First-principles data

TmH3 (P6_3/mmc, No. 194), Sr-on-Tm substitution, 1 out of 6 by DFT-PBEsol -> lattice constant a 3.619 Å, lattice constant c 6.546 Å, mean distance from the doped site to its 11 nearest neighbours 2.409 Å, change in volume per atom 5.554 %
4H-AgI, 2D form, layer count 3 by HSE06+D3 -> theoretical smallest direct gap 2.792 eV, hole mass (harmonic mean over directions) 0.641 m_e [measured: bulk AgI (wurtzite, P63mc): band gap 2.8 eV (300 K)]
Pd3ZrSc2 (P4/mmm, No. 123) by r²SCAN-L -> density of states within about 0.2 eV of the Fermi level 0.884 states/eV per atom
MgPbSn4Se6 (P2/m), neutral Se vacancy (site 2 of 4), 24-atom cell, from the pure elements by vdW-DF2 (remark: doubtful: it includes the strain energy of another functional's geometry) -> defect formation energy 1.70 eV
Hf8Si (I4/mmm, No. 139), (1 0 0) surface, thickness t = 18.6 Å by DFT (LDA) -> work function 3.24 eV
PdMnTe2 (R3m, No. 160), 2D form, layer count 2 by DFT (LDA) -> density of states within about 0.2 eV of the Fermi level 0.477 states/eV per atom, spin polarisation near the Fermi level 32.38 %, largest spin moment on one atom 3.623 μB
Pb3Mg2S3Se2 (Cm, No. 8), neutral S vacancy (site 1 of 3), 30-atom host supercell by optB86b-vdW -> theoretical widest gap near the Fermi level 0.309 eV, theoretical gap between filled and empty levels 0.309 eV
SnW4S10 (Cm, No. 8), 2D form, 1L by rev-vdW-DF2 (remark: doubtful: it includes the strain energy of another functional's geometry) -> energy of formation -0.68 eV per atom
TaNb3Pd8 (Immm) by DFT (LDA) (remark: doubtful: it includes the strain energy of another functional's geometry) -> energy of formation -0.40 eV per atom
Cu3AgSr2P4 (P-4m2, No. 115), neutral Ag-on-P antisite defect (site 1 of 3), 30-atom host supercell by TASK -> density of states within about 0.4 eV of the Fermi level 0.291 states/eV per atom
TiAl2 (I41/amd), Pd substituting for Al (next to 8 Al and 4 Ti), 12.5% Pd by optB88-vdW -> density of states within about 0.4 eV of the Fermi level 0.569 states/eV per atom
Cr3CAs (Cmcm), (110) surface, 8.4 Å film by DFT (r2SCAN) (remark: not the ground state; doubtful) -> mean distance to the nearest neighbour 2.047 Å, distance between the film's outermost nuclei 8.193 Å, shortest distance between two atoms 1.877 Å
W3V2N5 (P-6m2, No. 187), Ti-on-vanadium substitution, 1 out of 8 by DFT-PBEsol (remark: doubtful: the cell may not be fully relaxed) -> substitution energy -1.01 eV
Pd8InSn2 (Immm), neutral Pd-on-Sn antisite, 33-atom cell by DFT (r2SCAN) -> density of states within about 0.4 eV of the Fermi level 0.422 states/eV per atom
AlGa4N3P2 (C2, No. 5) by DFT-PBEsol -> hole mass (harmonic mean over directions) 0.329 m_e, shear modulus (Hill average) 74.32 GPa, Young's modulus (Hill average) 188.0 GPa, Poisson's ratio (Hill average) 0.265, Vickers hardness (empirical estimate) 11.22 GPa
GaZnMg6 (C2/m, No. 12) by DFT (r2SCAN) -> lattice constant a 6.376 Å, lattice constant b 8.160 Å, lattice constant c 6.977 Å
YScZn6 (P4/mmm), Ga substituting for Zn (next to 8 Zn), 1 in 24 by DFT (r2SCAN) -> lattice constant a 4.554 Å, lattice constant c 6.451 Å, mean distance from the doped site to its 8 nearest neighbours 2.773 Å, change in volume per atom 0.297 %
CoMg4 (C2/c, No. 15), (0 0 1) surface, thickness t = 7.8 Å by MACE-MPA-0 (machine-learned potential) -> surface energy 0.68 J/m²
MoRbPO5Cl (P4/nmm, No. 129) by hybrid DFT (HSE06) -> largest spin moment on one atom 0.908 μB [measured: ordered moment 0.53 μB (for Mo, 1.5 K, neutron powder diffraction)]
SnZnAsSb (Cc, No. 9), In-on-Sn substitution, 1 out of 8 by hybrid DFT (HSE06) -> theoretical widest gap near the Fermi level 0.403 eV, theoretical gap between filled and empty levels 0.000 eV
CrInScF6 (C2, No. 5) by DFT-PBEsol -> theoretical band gap 1.34 eV
PbGeTeO6 (P312), (11-20) surface, 7.7 Å film by hybrid DFT (HSE06) -> surface energy 0.94 J/m²
In5Pt11 (P2/m, No. 10), neutral Pt-on-In antisite defect (next to 12 Pt), 32-atom host supercell by DFT (r2SCAN) -> density of states within about 0.4 eV of the Fermi level 0.574 states/eV per atom
ZrLi2Na2S3O (Cm, No. 8) by DFT-PBEsol -> energy of formation -1.65 eV per atom